DFT results

alpha-SnO in P4/nmm, relaxed from Cmce | DFT (LDA) | V/N: 16.9 Å³ per atom; vs observed: volume = 18.13 Å³/atom (296 K, diffraction)
AlN, sheet, +1.6% biaxial strain in its plane | r2SCAN+rVV10 | strain energy: 14.21 meV per atom | average in-plane stress σ2D (+ tensile, − compressive): 3.343 N/m
Cs2PtI6 in Fm-3m, +2.4% biaxial strain in the (111) plane, other dimensions held | r2SCAN+rVV10 | strain energy: 4.267 meV per atom | average in-plane stress (tensile positive): 0.680 GPa
Fe₃NiB₂ in Fmm2, ε_biax = +2% in the (001) plane | DFT (LDA) | maximum distance from Fe to its first-shell neighbors: 2.658 Å | perpendicular strain ε⊥ along the (001) normal: -1.889 %
rhombohedral BaTiO₃ in R3m, uniaxial strain ε = +1.6% along [0001] | DFT-PBE | strain energy: 1.814 meV per atom | uniaxial stress (tension positive): 2.817 GPa
rosiaite-type NiSb2O6 in P-31m | DFT-PBEsol (remark: without LO-TO splitting) | top zone-centre optical mode: 635 1/cm
Ba2TiRuO6 in P4/mmm | DFT (LDA) (remark: doubtful) | largest local spin magnetic moment μ_spin: 0.001 μ_B
Ge₃Si₃N₈ in P6̄ | PBE+D3(BJ) | electron effective mass: 0.37 m₀
zincblende GaAs in F4̄3m | TPSS (remark: without LO-TO splitting) | top zone-centre optical mode: 254 1/cm; vs observed: highest zone-centre phonon = 269 cm⁻¹ (far-infrared ellipsometry)
GaP in R-3m, -1% biaxial strain in the (11-20) plane | PET-OMAD-S (machine-learned potential) | strain energy: 1.913 meV per atom | average in-plane stress (tensile positive): -1.552 GPa
Cd2Bi2Te5 in P-3m1, +1.5% uniaxial strain along [1-100], other dimensions held | rev-vdW-DF2 | computed bandgap: 0.00 eV
Co₂Pd₁₁Al₅ in C2/m | DFT-PBE | lattice parameter along the a axis: 24.40 Å | b-axis length: 4.027 Å | length of lattice vector c: 5.395 Å | conventional unit-cell parameter β: 102.3 deg
K₂Au₃ in Immm, ε_biax = +2.4% in the (001) plane | r2SCAN+D3(BJ) | computed bandgap: 0.00 eV
SnGeSiN4 in P21/m, -3% biaxial strain in the (001) plane, other dimensions held | DFT (LDA) | mean NN distance: 1.769 Å | minimum first-shell coordination distance d_min of Sn: 1.949 Å | maximum distance from Sn to its first-shell neighbors: 1.999 Å
CaSnZnO₃ in P4mm | DFT (LDA) | V/N: 14.8 Å³ per atom
PdAu in R3̄m, ε_biax = +1.5% in the (101̄0) plane | DFT-PBEsol | V/N: 16.1 Å³ per atom
wurtzite BSb | GW (G₀W₀@PBE) | computed bandgap: 1.24 eV
BaGe in Cmcm, uniaxial strain ε = -1% along [001] | DFT-PBE | computed bandgap: 0.00 eV
MoPtSi in F4̄3m | DFT-PBE | ⟨vF⟩: 2.367 10⁵ m/s | Hill shear modulus: 5.02 GPa | isotropic Young's modulus in the Voigt–Reuss–Hill (VRH) scheme: 14.92 GPa | second-order elastic constant C11: 191.2 GPa | second-order elastic constant C12: 187.7 GPa | second-order elastic constant C44: 9.80 GPa
WMoS4 in P-6m2 | MACE-MPA-0+D3(BJ) (machine-learned potential) | V/N: 17.9 Å³ per atom
β-Sn₃N₄, relaxed from P63/m | DFT-PBEsol (remark: doubtful: the gap is so narrow that the bands may be crossed or inverted) | computed bandgap: 0.10 eV; vs observed: Sn3N4 (Fd-3m): band gap = 1.6 eV (powder, soft X-ray absorption and emission spectroscopy)
Cs2ZrI6 in Fm-3m, -1.6% biaxial strain in the (001) plane | PBE0@PBE | computed bandgap: 3.53 eV
NiPt in P6̄m2, lattice parameters set to NiAg values | DFT (r2SCAN) | computed bandgap: 0.00 eV; vs observed: unstrained Pt0.5Ni0.5 (alloy, disordered fcc, Fm-3m): band gap = 0 eV (a metal, no gap)
Ga4AlP2As3 in I-4m2 | PET-OMat-S (machine-learned potential) | second-order elastic constant C44: 52.57 GPa